merenskyite (PdTe$_{2}$) | r2SCAN | a-axis lattice constant: 4.066 Å | unit cell dimension c: 5.252 Å | mass density: 7.987 g/cm3 | mean NN distance: 2.720 Å | d$_{min}$(Te–first shell): 2.720 Å | maximum distance from Te to its first-shell neighbors: 2.720 Å [experimental value: a = 4.04, c = 5.11 Å (hexagonal), density = 8.33 g/cm³ (Cd(OH)2 (C6) type, single crystal, pycnometry)]
rhombohedral MoTi$_{3}$ZrN$_{5}$ (R3m), -1.6% biaxial strain in the (0001) plane | PBEsol | a-axis lattice constant: 2.974 Å | unit cell dimension c: 38.04 Å | mass density: 6.851 g/cm3 | mean NN distance: 2.115 Å | d$_{min}$(Zr–first shell): 2.217 Å | maximum distance from Zr to its first-shell neighbors: 2.239 Å
trigonal Hg$_{3}$SeTe$_{2}$ (P3m1), -2.4% uniaxial strain along [0001] | PBEsol | a-axis lattice constant: 4.554 Å | unit cell dimension c: 10.79 Å | mass density: 8.017 g/cm3 | mean NN distance: 2.730 Å | d$_{min}$(Te–first shell): 2.786 Å | maximum distance from Te to its first-shell neighbors: 2.805 Å
rhombohedral AlYO$_{3}$ (R32), -3% uniaxial strain along [0001] | PBEsol | a-axis lattice constant: 5.377 Å | unit cell dimension c: 13.36 Å | mass density: 4.883 g/cm3 | mean NN distance: 1.999 Å | d$_{min}$(O–first shell): 1.967 Å | maximum distance from O to its first-shell neighbors: 2.129 Å [experimental value: unstrained AlYO3 (Pnma): density = 5.37 g/cm³ (298 K, Ce-activated)]
GdCoNi4 (Cmmm), +0.5% uniaxial strain along [100] | PBEsol | a-axis lattice constant: 4.907 Å | b: 8.259 Å | unit cell dimension c: 3.903 Å | mass density: 9.469 g/cm3 | mean NN distance: 2.449 Å | d$_{min}$(Gd–first shell): 2.790 Å
B31 NiSi | PBEsol | a-axis lattice constant: 5.081 Å | b: 3.376 Å | unit cell dimension c: 5.506 Å | mass density: 6.103 g/cm3 | mean NN distance: 2.264 Å | d$_{min}$(Ni–first shell): 2.264 Å [experimental value: a = 5.18, b = 3.34, c = 5.62 Å (diffraction, on the paper's own axes), density = 5.92 g/cm³]
rutile CrO2 (P42/mnm), -2.4% biaxial strain in the (110) plane | PBEsol | a-axis lattice constant: 4.371 Å | unit cell dimension c: 2.825 Å | mass density: 5.171 g/cm3 | mean NN distance: 1.855 Å | d$_{min}$(Cr–first shell): 1.835 Å | maximum distance from Cr to its first-shell neighbors: 1.896 Å [experimental value: unstrained CrO2 (P42/mnm): density = 4.8 g/cm³ (powder); unstrained CrO2 (rutile, P42/mnm): a = 4.421 Å]
cubic TiHfSnPbO$_{6}$ (F$\bar{4}$3m), at 3 GPa | PBEsol | a-axis lattice constant: 7.984 Å | mass density: 8.461 g/cm3 | mean NN distance: 2.127 Å | d$_{min}$(Ti–first shell): 1.939 Å | maximum distance from Ti to its first-shell neighbors: 1.939 Å | volumetric change: -1.544 %
Cs3BiCl6 (Fm-3m) | r2SCAN | a-axis lattice constant: 11.86 Å | mass density: 3.265 g/cm3 | mean NN distance: 3.054 Å [experimental value: Cs3BiCl6 (C2/c): density = 3.64 g/cm³ (298 K)]
LiSb3S8 (P21/c), at 3 GPa | PBEsol | a-axis lattice constant: 7.129 Å | b: 5.580 Å | unit cell dimension c: 12.32 Å | mass density: 4.262 g/cm3 | mean NN distance: 2.437 Å | average distance from the S site to its 3 nearest neighbors: 2.514 Å
CdCs2SeSO6 (R3m, #160), at 1.5 GPa | r2SCAN | a-axis lattice constant: 5.725 Å | unit cell dimension c: 20.55 Å | mass density: 4.998 g/cm3 | mean NN distance: 1.958 Å | d$_{min}$(S–first shell): 1.540 Å | maximum distance from S to its first-shell neighbors: 1.540 Å
Cd3SeTe2 (C2), +3% biaxial strain in the (001) plane | PBEsol | a-axis lattice constant: 7.769 Å | b: 4.631 Å | unit cell dimension c: 9.741 Å | mass density: 6.362 g/cm3 | mean NN distance: 2.772 Å | d$_{min}$(Te–first shell): 2.831 Å
orthorhombic Ni$_{3}$Pd (Cmmm), +0.5% uniaxial strain along [001] | PBE | a-axis lattice constant: 5.150 Å | b: 7.180 Å | unit cell dimension c: 2.633 Å | mass density: 9.636 g/cm3 | mean NN distance: 2.572 Å | d$_{min}$(Ni–first shell): 2.572 Å
TaNbSb2O10 (Pm), -2.4% biaxial strain in the (001) plane | PBEsol | a-axis lattice constant: 6.589 Å | b: 3.732 Å | unit cell dimension c: 7.787 Å | mass density: 6.092 g/cm3 | mean NN distance: 1.921 Å | d$_{min}$(Nb–first shell): 1.863 Å
tetragonal NiCdCs$_{2}$F$_{6}$ (P4/mmm) | PBE+U | a-axis lattice constant: 4.419 Å | unit cell dimension c: 8.789 Å
Ni4SiGe3 (Pmn21) | LDA | a-axis lattice constant: 3.365 Å | b: 10.49 Å | unit cell dimension c: 5.637 Å | mass density: 8.024 g/cm3 | mean NN distance: 2.286 Å | d$_{min}$(Ni–first shell): 2.240 Å
trigonal ordered WSe$_{0.5}$Te$_{1.5}$ (P3m1) | PBE+D3(BJ) | a-axis lattice constant: 3.443 Å | unit cell dimension c: 13.50 Å | mass density: 9.942 g/cm3 | mean NN distance: 2.665 Å | d$_{min}$(Te–first shell): 2.714 Å | maximum distance from Te to its first-shell neighbors: 2.724 Å
Li2AuSn (F-43m) | PBEsol | a-axis lattice constant: 6.451 Å | mass density: 8.153 g/cm3 | mean NN distance: 2.793 Å [experimental value: a = 6.438 Å (diffraction)]
orthorhombic Al$_{3}$CuCoRu (Amm2), +2.4% uniaxial strain along [100] | PBE | a-axis lattice constant: 3.079 Å | b: 4.100 Å | unit cell dimension c: 12.37 Å | mass density: 6.477 g/cm3 | mean NN distance: 2.533 Å | d$_{min}$(Cu–first shell): 2.564 Å
NaLiCr2F8 (Immm) | PBEsol | a-axis lattice constant: 6.055 Å | b: 6.562 Å | unit cell dimension c: 7.147 Å | mass density: 3.344 g/cm3 | mean NN distance: 1.929 Å | d$_{min}$(Cr–first shell): 1.868 Å
orthorhombic Sn$_{2}$Ni$_{8}$ZrBa (Cmmm), -0.75% uniaxial strain along [100] | PBE | a-axis lattice constant: 5.072 Å | b: 8.978 Å | unit cell dimension c: 8.338 Å | mass density: 8.184 g/cm3 | mean NN distance: 2.549 Å | d$_{min}$(Zr–first shell): 2.762 Å
orthorhombic TaYLa$_{2}$O$_{7}$ (Cmmm), at 5 GPa | PBEsol | a-axis lattice constant: 7.297 Å | b: 10.80 Å | unit cell dimension c: 3.893 Å | mass density: 7.139 g/cm3 | mean NN distance: 2.123 Å | d$_{min}$(Y–first shell): 2.346 Å
orthorhombic Sc$_{2}$Se$_{3}$ (Pnma), -1% biaxial strain in the (100) plane | r2SCAN | a-axis lattice constant: 10.67 Å | b: 3.748 Å | unit cell dimension c: 10.53 Å | mass density: 5.155 g/cm3 | mean NN distance: 2.741 Å | d$_{min}$(Sc–first shell): 2.727 Å [experimental value: unstrained Sc2Se3 (Sc2S3 type, orthorhombic, Fddd): density = 4.55 g/cm³ (298 K)]
AlBN2 (Amm2), at 1 GPa | rev-vdW-DF2 | a-axis lattice constant: 2.790 Å | b: 5.991 Å | unit cell dimension c: 4.993 Å | mass density: 2.619 g/cm3 | mean NN distance: 1.536 Å | d$_{min}$(N–first shell): 1.419 Å
GeSi3O8 (P2/m), +1% biaxial strain in the (010) plane | PBEsol | a-axis lattice constant: 4.290 Å | b: 2.715 Å | unit cell dimension c: 8.606 Å | mass density: 4.719 g/cm3 | mean NN distance: 1.793 Å | d$_{min}$(Ge–first shell): 1.841 Å
hexagonal AlAg (P$\bar{6}$m2), +0.8% biaxial strain in the (0001) plane | LDA | a-axis lattice constant: 2.920 Å | unit cell dimension c: 4.299 Å | mass density: 7.051 g/cm3 | mean NN distance: 2.732 Å | d$_{min}$(Ag–first shell): 2.732 Å | maximum distance from Ag to its first-shell neighbors: 2.920 Å
orthorhombic NbTi$_{5}$ (Pmmm), -2.4% biaxial strain in the (010) plane | PBE | a-axis lattice constant: 2.878 Å | b: 4.155 Å | unit cell dimension c: 8.742 Å | mass density: 5.277 g/cm3 | mean NN distance: 2.877 Å | d$_{min}$(Ti–first shell): 2.876 Å
cubic ordered Ba$_{0.5}$Sr$_{0.5}$Hf$_{0.5}$Ti$_{0.5}$O$_{3}$ (F$\bar{4}$3m), at 5 GPa | PBEsol | a-axis lattice constant: 7.992 Å | mass density: 7.120 g/cm3 | mean NN distance: 2.134 Å
Sb2FeGaO6 (R3), -2% biaxial strain in the (0001) plane | PBEsol | a-axis lattice constant: 5.444 Å | unit cell dimension c: 14.08 Å | mass density: 6.412 g/cm3 | mean NN distance: 1.943 Å | d$_{min}$(O–first shell): 1.903 Å | maximum distance from O to its first-shell neighbors: 2.165 Å
hexagonal WReS$_{2}$Se$_{2}$ (P$\bar{6}$m2), +1% uniaxial strain along [1-100] | PBE+D3(BJ) | a-axis lattice constant: 3.176 Å | unit cell dimension c: 12.57 Å | mass density: 8.998 g/cm3 | mean NN distance: 2.471 Å | d$_{min}$(W–first shell): 2.411 Å | maximum distance from W to its first-shell neighbors: 2.418 Å
trigonal ScGe$_{2}$SbTe$_{5}$ (P3m1) | rev-vdW-DF2 | a-axis lattice constant: 4.215 Å | unit cell dimension c: 17.06 Å | mass density: 6.010 g/cm3 | mean NN distance: 2.932 Å | d$_{min}$(Sc–first shell): 2.887 Å | maximum distance from Sc to its first-shell neighbors: 3.016 Å
RuNiSi4 (P4/mmm), +1.5% biaxial strain in the (110) plane | PBE | a-axis lattice constant: 3.873 Å | unit cell dimension c: 5.761 Å | mass density: 5.231 g/cm3 | mean NN distance: 2.383 Å | d$_{min}$(Si–first shell): 2.368 Å | maximum distance from Si to its first-shell neighbors: 3.036 Å